Simulation summary

Calculations on cubic Hf3N4 (space group I-43d) (+1.2% uniaxial strain along [111]) with HISS yield a computed E_g of 2.44 eV. As measured, unstrained Hf3N4 (I-43d) has a band gap of 1.8 eV (at an unstated temperature, by x-ray absorption and emission).
Calculations on NaLaSn2O6 (space group P4/mmm) with HSE06@PBE yield a computed E_g of 3.34 eV.